DFT results

CoFe3 intermetallic (P4/mmm, #123); GGA-PBE; D(E) averaged from about 0.2 eV below to about 0.2 eV above E_F 0.645 states/eV per atom; mean Fermi velocity ⟨v_F⟩ 3.026 10⁵ m/s; near-E_F spin polarization 8.23 %; largest single-site spin moment (m_max) 2.579 μ_B
CuPt-ordered InGaAs2 (R3m); PBE0; theoretical smallest direct gap 1.112 eV [experiment: Ga0.5In0.5As (alloy, F-43m): band gap 0.72 eV (polycrystal, 300 K, direct, n = 5e16 to 2.5e18 cm-3, photoconductivity)]
lutetium ruthenium carbide LuRu3C (Pm-3m, #221), +2.4% (110) biaxial strain, out-of-plane dimension fixed; r2SCAN+SOC; D(E) averaged from about 0.2 eV below to about 0.2 eV above E_F 0.642 states/eV per atom
cubic GaN, biaxial ε_∥ = +1.2%, (001) plane; PBE+D3(BJ)-ATM; low-frequency dielectric constant 10.9 [experiment: unstrained GaN (zincblende, F-43m): static permittivity 9.4 (300 K)]
Mo2SeTe7W2 (P3m1, #156); rev-vdW-DF2; hole effective mass m_h* harmonically averaged over directions 1.293 m_e
GeSi5 (Imm2, #44), under uniaxial strain of +2% in the [001] direction; GFN1-xTB (tight binding); E_strain 2.430 meV/atom; uniaxial normal stress (compression negative) 1.768 GPa
wurtzite AsGa (P6_3mc, #186); DFT-LDA; elastic tensor component C33 163.5 GPa; elastic tensor component C44 36.82 GPa; Poisson's ratio (Hill) 0.244; theoretical Vickers hardness (H_v, empirical model) 6.851 GPa; polycrystalline P-wave velocity 4.977 km/s; polycrystalline transverse sound velocity 2.896 km/s [experiment: AsGa (F-43m): Poisson's ratio 0.24, longitudinal speed of sound 5.15 km/s (acoustic velocity for backward Brillouin scattering), transverse speed of sound 3.35 km/s (single crystal, 300 K, piezoelectrically active shear mode); AsGa (sphalerite, F-43m): Knoop hardness 7.5 GPa (single crystal, 25 g load, varies with orientation)]
CGeTa2 (Immm, #71); GGA-PBEsol (remark: doubtful: it includes the strain energy of another functional's geometry); E_f -0.22 eV per atom
strontium calcium ruthenium oxide SrCaRu2O6 (P4/mmm, #123); GGA-PBEsol (remark: doubtful); net magnetization 0.34 Bohr magnetons per atom
lead zirconium hafnium oxide Pb2ZrHfO6 (R3m, #160); HSE06@PBE; theoretical energy band gap 4.10 eV
scandium gallium aluminum oxide ScGa2AlO6 (R3, #146), strained +2.4% in shear between [11-20] and [1-100]; GGA-PBE; theoretical energy band gap 3.78 eV
FeB-type SiTi (Pnma, #62), under uniaxial strain of +1.5% in the [001] direction; PET-MAD-S 1.6 (machine-learned potential); mean atomic volume 15.0 Å^3/atom
yttrium scandium aluminum nitride Y2ScAlN4 (P2/m, #10); RPBE; Debye temperature (elastic) 646.1 K
rhombohedral BiFeO3; GGA-PBE; mean atomic volume 12.8 Å^3/atom [experiment: volume 12.48 Å³/atom (diffraction)]
cobalt chloride CoCl2, 2D form; GGA-PBE; ionization energy 6.07 eV
GeSiO4 (Pc); DFT-LDA; mean atomic volume 14.5 Å^3/atom
strontium manganese germanide Sr2MnGe3 (Pnnm, #58); GGA-PBE; net magnetization 0.00 Bohr magnetons per atom
Zn2GeSiN4 (Pc), +0.5% biaxial strain in the (100) plane; GGA-PBE; mean atomic volume 11.2 Å^3/atom
Ge7Si (Pmm2, #25), biaxial ε_∥ = -0.5%, (001) plane; DFT-LDA (remark: doubtful: so small a gap may close between the k-points); theoretical energy band gap 0.02 eV
indium aluminum nitride InAl3N4 (Pm, #6), biaxial ε_∥ = +4.5%, (001) plane; HSE06@PBE; theoretical energy band gap 2.87 eV
Br2CuO2Sr2 (I4/mmm, #139), +2.25% strain along [001], no Poisson relaxation; PBE+D3(BJ); theoretical energy band gap 0.00 eV
tungsten nickel silicide WNiSi (Amm2, #38); GGA-PBEsol; maximum first-shell Ni–neighbour separation r_max 2.765 Å
MgLaLuGe2 (Cmmm); SevenNet-l3i5 (machine-learned potential) (remark: without LO-TO splitting); highest Γ-point phonon frequency 217 cm⁻¹
ruthenium cobalt silicide RuCo3Si8 (R-3m, #166), at 8 GPa; GGA-PBEsol; mean atomic volume 12.6 Å^3/atom
Ge3S2SnTe2 (P4/mmm, #123); PET-OMAD-S (machine-learned potential); mean atomic volume 24.1 Å^3/atom
yttrium nickel boride Y3Ni13B2 (P6/mmm, #191), at 4.5 GPa; GGA-PBE; net magnetization 0.00 Bohr magnetons per atom [experiment: Y3Ni13B2 (phase not stated) at ambient pressure: saturation moment per atom 0.0139 μB (5 K, in 5 T, weak ferromagnetism)]
RuFe (Cm); GGA-PBEsol (remark: doubtful); length of lattice vector a 8.450 Å; b lattice parameter 2.573 Å; cell length c 7.144 Å; volumetric mass density 11.10 g/cc; average nearest-neighbor distance ⟨d_NN⟩ 2.501 Å; interaxial angle β in the conventional cell 114.9 degrees
GeO3Ti (R-3, #148); rev-vdW-DF2; mean atomic volume 14.1 Å^3/atom
GeSnS2Se2, sheet, +2.4% uniaxial strain along a shortest lattice vector, other dimensions held; r2SCAN meta-GGA; ionization energy 6.44 eV
GeSi2 (Imm2), -0.8% biaxial strain in the (001) plane; PET-OMAD-S (machine-learned potential); E_strain 1.111 meV/atom; mean biaxial stress (tension positive) -1.073 GPa
Pb2S3SeSn2 (Pm, #6); GGA-PBEsol; length of lattice vector a 7.192 Å; b lattice parameter 4.151 Å; cell length c 7.202 Å; volumetric mass density 6.777 g/cc; average nearest-neighbor distance ⟨d_NN⟩ 2.870 Å; interaxial angle β in the conventional cell 109.5 degrees
Co2PtPd intermetallic (Pmmm, #47); EAM (force field); softest optical mode frequency at q = 0 (negative if unstable) 87.43 cm⁻¹